Computed values

At the rSCAN level, Cs3MnO4 (No. 121) shows a calculated Eg of 2.06 eV.
According to WC, scheelite-type CaMoO4 (I41/a) has a calculated Eg of 3.36 eV. As measured, it has a band gap of 3.87 eV (powder, optical band gap).
According to SCAN+rVV10, Zr2Mo3WO16 (No. 1) ((001) biaxial strain, ε = +0.5%) has a calculated Eg of 3.36 eV.
According to B3PW91, GaAl4As5 (No. 119) (under uniaxial strain of -1% in the [110] direction) has a calculated Eg of 2.44 eV.
According to evGW0@PBEsol, elemental chlorine (No. 64) has a calculated Eg of 4.89 eV.
According to GW (G0W0@r2SCAN), C2H4N2S2 (P21/c) (at 2 GPa) has a calculated Eg of 3.93 eV.
At the DFT-HSE06 level, Mg3HfTi2Ag6 (Cmmm) (on the lattice of Mg3HfTi2Pd6) shows a calculated Eg of 0.00 eV.
According to DFT-HSE06, Hf3Ta4TiSi4 (Amm2) (-2% biaxial strain in the (001) plane) has a calculated Eg of 0.00 eV.
At the DFT-HSE06 level, Au2InBi (No. 123) (under uniaxial strain of -2.25% in the [100] direction) shows a calculated Eg of 0.00 eV.
At the DFT-HSE06 level, Li2CdSiS2Se2 (No. 42) shows a calculated Eg of 2.97 eV.
According to N12, vanadium(II) oxide (No. 166) (initial space group R-3m) has a calculated Eg of 0.00 eV.
At the WC level, ZnMnF6 (No. 149) shows a calculated Eg of 2.12 eV.